First-principles data

tetragonal Fe-Ir-Cd compound Fe4IrCd5 [P4/mmm, tetragonal] by r2SCAN (remark: doubtful: it includes the strain energy of another functional's geometry) → E_f 0.39 eV/atom
rhombohedral Hg7S2Te5 [R3m, rhombohedral], pressure: 2 GPa by BEEF-vdW → average volume per atom 33.4 Å^3/atom
Pd2PtNi9 [P4/mmm] by PBEsol+SOC → calculated Eg 0.00 eV
tetragonal Mn-Pt-Zn compound MnPt5Zn4 [P4/mmm, tetragonal] by rVV10 → lowest zone-center optical phonon frequency (negative if imaginary) 39.32 1/cm
monoclinic strontium nitride (SrN) [C2/m, monoclinic], under +6.75% shear between [100] and [010] by r2SCAN → DOS near EF (about ±0.2 eV) 0.496 states/eV per atom, energy difference ΔE with respect to the unstrained lattice 6.117 meV/atom, shear stress 1.349 GPa
YSi2 [P6/mmm], +3.38% shear strain between [1-100] and [11-20] by PET-OMat-S (machine-learned potential) → energy difference ΔE with respect to the unstrained lattice 0.084 meV/atom, shear stress 0.041 GPa
Nb4LiAlC2 [P-6m2], on the lattice of Nb4ZnAlC2 by optB88-vdW → DOS near EF (about ±0.2 eV) 0.613 states/eV per atom
hexagonal strontium oxide (SrO) [P6_3/mmc, hexagonal], under biaxial strain of +1% in the (11-20) plane by PET-OMat-S+D3(BJ) (machine-learned potential) → average volume per atom 17.1 Å^3/atom [observed: unstrained SrO (Fm-3m): volume = 17.18 Å³/atom (diffraction)]
tetragonal silver nickel tin sulfide (Ag2NiSnS4) [I-4, tetragonal] by HSE06 → largest local magnetic moment (spin contribution) 1.408 μ_B
TaNi2B4 [Immm] by SOGGA → average volume per atom 8.5 Å^3/atom
TaV2Nb2Si10 [I4/mmm] by r2SCAN → crystal density 6.012 g/cc, avg. NN distance rNN 2.572 angstrom, unit cell dimension a 3.211 angstrom, lattice parameter c 40.15 angstrom, mean bond length between the Nb site and its 10 nearest neighbours 2.690 angstrom
triclinic Cd2Zn3Te2O3 [P1, triclinic], keeping the Mg2Zn3Te2O3 lattice by DD-r2SCANH → calculated Eg 1.12 eV
FePtNi4 [Cmmm], +3% biaxial strain in the (100) plane by PBEsol → average volume per atom 11.7 Å^3/atom
hexagonal Ta-Co-Ru compound TaCoRu [P6_3/mmc, hexagonal] by HSE06 → DOS near EF (about ±0.2 eV) 0.381 states/eV per atom, Voigt–Reuss–Hill shear modulus 132.2 GPa, E_Hill 344.3 GPa, VRH Poisson's ratio 0.302, longitudinal sound speed in the polycrystalline material 5.766 km s⁻¹, transverse wave speed cT in a polycrystalline solid 3.069 km s⁻¹
tetragonal Ta-Pd-Cu compound TaPd2Cu [P4/mmm, tetragonal] by PET-OMat-S (machine-learned potential) → E_f -0.27 eV/atom
rhombohedral Lu4Sb2BiAs [R3m, rhombohedral], R3m atomic arrangement with 30% mixed pairs by PET-OMAD-S (machine-learned potential) (remark: doubtful: it relaxed to a cell whose proportions differ from the given one's by over 8%) → bulk modulus B 53 GPa
rhombohedral magnesium mercury zinc selenide (Mg2Hg3Zn2Se7) [R3m, rhombohedral] by SevenNet-0 (machine-learned potential) → single-crystal elastic constant C44 10.01 GPa, VRH Poisson's ratio 0.363, longitudinal sound speed in the polycrystalline material 3.326 km s⁻¹, transverse wave speed cT in a polycrystalline solid 1.541 km s⁻¹, elastic Debye temperature θD 170.9 K
NiSn [C2/m] by PBEsol → average volume per atom 16.2 Å^3/atom [observed: NiSn (P63/mmc): volume = 18.18 Å³/atom (diffraction)]
rhombohedral gadolinium silver chloride (GdAg3Cl6) [R-3, rhombohedral] by PBE+U → unit cell dimension a 6.994 angstrom, lattice parameter c 18.70 angstrom
Hg3SnZnTe5 [R3m] by PET-OMat-S (machine-learned potential) → lowest zone-center optical phonon frequency (negative if imaginary) -42.51 1/cm
orthorhombic Ta-Ti-Ir compound TaTiIr10 [Pmmm, orthorhombic] by r2SCAN-L (remark: doubtful: it includes the strain energy of another functional's geometry) → E_f -0.44 eV/atom
orthorhombic yttrium sulfide (Y2S3) [Fddd, orthorhombic] by r2SCAN → average volume per atom 26.0 Å^3/atom [observed: Y2S3 (P21/m): volume = 23.57 Å³/atom (293 K, diffraction)]
orthorhombic Ti2V2CN3 [Cmmm, orthorhombic], uniaxially strained by +3.6% along [001] by GFN1-xTB (tight binding) → average volume per atom 8.5 Å^3/atom
monoclinic RuPN [Cm, monoclinic] by PBEsol → average volume per atom 11.3 Å^3/atom